{"compound": "TiV2NbO8", "space_group": "C222", "method": "SOGGA", "V/N [A^3/atom]": 11}
{"compound": "Ag5 Al1 Pd3", "space_group": "Imm2, No. 44", "system": "+2.4% isotropic strain within the (010) plane", "method": "r²SCAN", "V/N [A^3/atom]": 16}
{"compound": "Pd2 Pt1 Sc4 Zn1", "space_group": "R-3m, No. 166", "method": "r²SCAN", "V/N [A^3/atom]": 18}
{"compound": "MoW3Co8", "space_group": "P-4m2", "method": "r²SCAN", "V/N [A^3/atom]": 12}
{"compound": "dolomite-type MgCdC2O6", "system": "-1.5% uniaxial deformation along [11-20]", "method": "GGA-PBEsol", "V/N [A^3/atom]": 10, "observed": "unstrained MgCdC2O6 (R-3): volume 10.30 Å³/atom (diffraction)"}
{"compound": "Se8 Ti1 Zr3", "space_group": "P-43m, No. 215", "method": "HSE06", "V/N [A^3/atom]": 23}
{"compound": "Mg4SiGeO8", "space_group": "F-43m", "system": "-1.5% biaxial strain in the (001) plane", "method": "rigid-ion Morse (force field)", "V/N [A^3/atom]": 10}
{"compound": "GeSi2O6", "space_group": "C222", "system": "-1.6% biaxial strain in the (001) plane", "method": "rigid-ion Morse (force field)", "V/N [A^3/atom]": 15}
{"compound": "Fe1 Ga1 O8 Ta2", "space_group": "Cm, No. 8", "method": "MACE-MPA-0 (machine-learned potential)", "V/N [A^3/atom]": 13}
{"compound": "BeCN2", "space_group": "I-42d", "method": "HSE06", "V/N [A^3/atom]": 9}
{"compound": "Hg2 Pb1 Te4 Zn1", "space_group": "R3m, No. 160", "method": "HSE06", "V/N [A^3/atom]": 36}
{"compound": "S6 Sc2 Ta3", "space_group": "R32, No. 155", "method": "HSE06", "V/N [A^3/atom]": 17}
{"compound": "La2 Sb1 Se1", "space_group": "Fd-3m, No. 227", "system": "+1.2% isotropic strain within the (001) plane", "method": "r²SCAN", "V/N [A^3/atom]": 32}
{"compound": "Hf1 Se6 Ti2", "space_group": "C2/m, No. 12", "system": "-0.8% isotropic strain within the (001) plane", "method": "MACE-MPA-0 (machine-learned potential)", "V/N [A^3/atom]": 24}
{"compound": "Cu2 Hf1 Sc1 Si2", "space_group": "P21/m, No. 11", "system": "-1.2% isotropic strain within the (100) plane", "method": "r²SCAN", "V/N [A^3/atom]": 15}
{"compound": "Ba1 Ge1 Ir1 O6", "space_group": "P312, No. 149", "method": "SevenNet-l3i5 (machine-learned potential)", "V/N [A^3/atom]": 15}
{"compound": "MoRu4Co3", "space_group": "Cmm2", "system": "at 3 GPa", "method": "PET-OMat-S (machine-learned potential)", "V/N [A^3/atom]": 13}
{"compound": "Bi2 Ga1 S6 Sb1", "space_group": "R3m, No. 160", "system": "at p = 3 GPa", "method": "LDA", "V/N [A^3/atom]": 21}
{"compound": "CaMg2Ir", "space_group": "Cmcm", "method": "PET-OMAD-S (machine-learned potential)", "V/N [A^3/atom]": 22}
{"compound": "Al9 Nb4 Ni1 Ru2", "space_group": "P4mm, No. 99", "method": "PET-OMat-S (machine-learned potential)", "V/N [A^3/atom]": 15}
{"compound": "Co3 Ru1", "space_group": "P-6m2, No. 187", "method": "PET-OMat-S (machine-learned potential)", "V/N [A^3/atom]": 12}
{"compound": "BaCdPt", "space_group": "P4/nmm", "system": "-1.2% biaxial strain in the (001) plane", "method": "r²SCAN", "V/N [A^3/atom]": 27}
{"compound": "TaTi", "space_group": "P4/nmm", "system": "-3% biaxial strain in the (100) plane", "method": "EAM (force field)", "V/N [A^3/atom]": 18}
{"compound": "Hg3 Te7 Zn4", "space_group": "R3m, No. 160", "method": "MACE-MPA-0 (machine-learned potential)", "V/N [A^3/atom]": 33}